PBEsol0 predicts that CdZnNbVO7 (P1, triclinic) ((001) plane strained biaxially by -1%) has a calculated smallest direct gap of 5.121 eV.
DFT (PBEsol) predicts that Cr2Te3 (R-3, rhombohedral) (under uniaxial strain of +3.6% in the [0001] direction) has a magnetic moment of 0.0 μB per atom. In the lab, unstrained Cr2Te3 (P-31c) shows a net moment of 0.8 μB/atom (from magnetisation measurements).
rev-vdW-DF2 gives CrTaTe4 (P2/m, monoclinic) (under uniaxial strain of +2% in the [010] direction) a unit-cell edge length a of 6.418 angstrom, a unit-cell parameter b of 3.805 angstrom, a lattice constant c of 6.559 angstrom, a ρ_calc of 7.706 g cm⁻³, an average nearest-neighbor distance of 2.730 angstrom and a smallest first-neighbour distance of tantalum of 2.769 angstrom.
RPBE predicts that wurtzite AlSb (P6_3mc, hexagonal) has an average volume per atom of 31 Å³/atom. As measured, AlSb (F-43m) has a volume of 28.86 Å³/atom (diffraction).
PET-OMAD-S (machine-learned potential) predicts that InGa6Sb7 (R3m) has a G_Hill of 24.28 GPa, a Hill-averaged Young's modulus of 62.00 GPa, a second-order elastic constant C11 of 82.89 GPa, a second-order elastic constant C12 of 29.82 GPa, a second-order elastic constant C13 of 25.07 GPa and a second-order elastic constant C33 of 91.30 GPa.
DFT (PBE) predicts that eitelite Na2MgC2O6 (under 7.5 GPa pressure) has an average volume per atom of 10 Å³/atom. Experimentally, Na2MgC2O6 (R-3) at ambient pressure has a volume of 10.52 Å³/atom (diffraction).
MACE-MPA-0 (machine-learned potential) predicts that Ni3HgC (Pm-3m, cubic) has a bulk modulus B of 178 GPa.
LDA+SOC predicts that a 2D form of Zr2S3Se has a CBM depth below vacuum of 6.0 eV.
PBE0@PBE predicts that In2GaAlO6 (Cm, monoclinic) ((001) plane strained biaxially by -2%) has a calculated bandgap energy of 3.7 eV.
MACE-MPA-0 (machine-learned potential) gives Al2PBr (Cm, monoclinic) (remark: doubtful: it includes the strain energy of another functional's geometry) a formation enthalpy of -0.4 eV per atom.
DFT (PBEsol) predicts that Ga2AlAs3 (Imm2, orthorhombic) (under uniaxial strain of +1.6% in the [010] direction) has a longest As–X distance (X = first-shell neighbor) of 2.480 angstrom and a mean transverse normal strain of -0.406 %.
DFT (PBEsol) gives Sc2GeSiO7 (Cm, monoclinic) an average volume per atom of 12 Å³/atom.
DFT (PBEsol) predicts that TaNbCo3Cu3 (P-6m2) has a DOS within ~0.2 eV of EF of 0.823 states/eV per atom.
DFT (PBE) predicts that ScBiFe2O6 (P4/mmm, tetragonal) (remark: doubtful: it includes the strain energy of another functional's geometry) has a formation enthalpy of -1.4 eV per atom.
r²SCAN+rVV10 predicts that Ba2ZrRuO6 (P4/mmm, tetragonal) (cell parameters taken from Sr2ZrRuO6) has a DOS within ~0.2 eV of EF of 0.184 states/eV per atom, a DOS spin polarization near EF of -87.49 % and a largest local magnetic moment (spin contribution) of 1.477 Bohr magnetons.
DFT (LDA) gives PdPt (R-3m, rhombohedral) (cell parameters taken from PdNi) an average band velocity magnitude at EF of 4.718 10⁵ m/s.
DFT (PBEsol) predicts that Mn2Co4GaSi (R-3m, rhombohedral) has a unit-cell edge length a of 3.955 angstrom, a lattice constant c of 19.39 angstrom, a ρ_calc of 8.411 g cm⁻³ and an average nearest-neighbor distance of 2.384 angstrom.
DFT (r2SCAN) predicts that wurtzite AlN (P63mc) (+2% uniaxial strain along [11-20]) has an average volume per atom of 10 Å³/atom. As measured, unstrained AlN (P63mc) has a volume of 10.43 Å³/atom (diffraction).
SevenNet-l3i5 (machine-learned potential) predicts that SrZrNi4P4 (C2/m, monoclinic) (remark: without LO-TO splitting) has a highest-frequency Γ mode without LO–TO splitting of 412 cm^-1.
LDA (VWN) predicts that LaGaO3 (Imma) (+1.5% uniaxial strain along [001]) has a calculated bandgap energy of 3.0 eV. Measurements on unstrained LaGaO3 (orthorhombic perovskite, Pnma) find a band gap of 4.4 eV.
DFT (PBEsol) predicts that NbZrGe2O8 (I-4m2, tetragonal) has a ρ_calc of 5.491 g cm⁻³, an average nearest-neighbor distance of 1.815 angstrom, a unit-cell edge length a of 6.669 angstrom, a lattice constant c of 6.220 angstrom and an avg. NN distance at the Nb site (8 neighbors) of 2.160 angstrom.
SevenNet-l3i5 (machine-learned potential) predicts that RhNi2Al3 (P-3m1, trigonal) has a second-order elastic constant C44 of 30.16 GPa, a VRH Poisson's ratio of 0.396, a polycrystalline longitudinal sound velocity of 5.700 km s⁻¹, a shear sound speed (polycrystalline) of 2.369 km s⁻¹ and an elastic-constant Debye temperature TD of 342.4 K.
DFT (PBEsol) predicts that cubic perovskite CaTiO3 has an average volume per atom of 11 Å³/atom. When CaTiO3 (Pnma) is measured, the volume is 11.18 Å³/atom (diffraction).
rev-vdW-DF2 predicts that HgI (F-43m, cubic) has a DOS within ~0.2 eV of EF of 0.829 states/eV per atom, an average band velocity magnitude at EF of 3.593 10⁵ m/s and an E − E(I4/mmm) of 329.4 meV atom⁻¹.